First-principles data

| formula | symmetry | system | observed | theory | mean atomic volume [A^3/atom] |
|---|---|---|---|---|---|
| In5GaN6 | R3 | - | - | GFN1-xTB (tight binding) | 16.5 |
| Sc3InB2N6 | C2 | - | - | DFT (LDA) | 12.0 |
| fcc Ca | - | - | volume 43.93 Å³/atom (298 K, diffraction) | PET-MAD-S 1.6 (machine-learned potential) | 43.1 |
| GeSi3 | Imm2 | +1% biaxial strain in the (010) plane | - | SevenNet-0 (machine-learned potential) | 21.6 |